Simulation summary

Within HSE03, aluminum orthophosphate (#152) (in the unit cell of FePO<sub>4</sub>) is found to have a calculated minimum direct energy gap of 6.861 eV.

Within DFT (r2SCAN), c-indium sesquioxide (biaxially strained by -2% in the (001) plane) is found to have a calculated minimum direct energy gap of 1.694 eV. Measurements on unstrained In2O3 (Ia-3) find a band gap of 2.6 eV.

A sheet of Bi2SeTe2 was studied in hybrid DFT (HSE06), where its calculated minimum direct energy gap equals 1.841 eV.

A 2D form of ordered SnSe<sub>0.5</sub>Te<sub>0.5</sub> was studied in LDA (VWN), where its calculated minimum direct energy gap equals 0.589 eV.

Within PBE+D3, gray selenium (Se) (+1.5% uniaxial deformation along [11-20]) is found to have a calculated minimum direct energy gap of 0.527 eV. When unstrained Se (P3221) is measured, the smallest direct gap is 1.95 eV (at an unstated temperature).

ordered HfS<sub>0.6</sub>Se<sub>1.4</sub> (#156) was studied in WC, where its calculated minimum direct energy gap equals 1.110 eV.

KH2OCl (Cmcm) was studied in hybrid DFT (HSE06), where its calculated minimum direct energy gap equals 6.600 eV.

Within hybrid DFT (HSE06), Al<sub>2</sub>As<sub>2</sub>GaP (#8) ((001) plane strained biaxially by -2.25%, remaining dimensions unchanged) is found to have a calculated minimum direct energy gap of 2.177 eV.

Within DFT (LDA), clinopyroxene magnesium metagermanate (+2.4% uniaxial deformation along [001]) is found to have a calculated minimum direct energy gap of 2.572 eV. When unstrained MgGeO3 (Pbca) is measured, the optical gap is 5.68 eV (polycrystal, 295 K, diffuse reflectance).

Within DFT (LDA), CGeSiSn (#31) (-1% uniaxial deformation along [001]) is found to have a calculated minimum direct energy gap of 0.158 eV.

Within DFT-PBE, a 2D form of germanium(II) telluride is found to have a calculated minimum direct energy gap of 0.765 eV.

Sb4Se3Te3 (Pm) (-3% uniaxial strain along [100], other dimensions held) was studied in PBE+D3, where its calculated minimum direct energy gap equals 0.421 eV.